Within DFT (PBEsol), GeO2 [Ima2] (-1% uniaxial strain along [100]) (remark: without LO-TO splitting) is found to have a highest zone-center phonon frequency of 965 cm⁻¹. As measured, unstrained GeO2 (rutile-type, P42/mnm) has a highest zone-centre phonon of 873 cm⁻¹ (300 K, micro-Raman spectroscopy).
CsMgN3O6 [R3] was studied in DFT (r2SCAN), where its computed smallest direct gap equals 3.222 eV.
Within PET-OMAD-S (machine-learned potential), GaBNP [Pmc2<sub>1</sub>, orthorhombic] (remark: without LO-TO splitting) is found to have a highest zone-center phonon frequency of 835 cm⁻¹.
Within DFT (PBEsol), GaBNSb [P3m1, trigonal] (+3.6% biaxial strain parallel to (0001), zero out-of-plane strain) is found to have a density of states within about 0.2 eV of the Fermi level of 0.152 states/eV per atom, a mean Fermi velocity of 3.850 10⁵ m/s, a Drude plasma energy (mean over directions) of 2.679 eV, a Drude plasma energy (in the basal plane) of 3.015 eV, a Drude plasma energy (along c) of 1.833 eV and a resistivity times mean free path, ρλ (mean over directions) of 38.26 10⁻¹⁶ Ω m².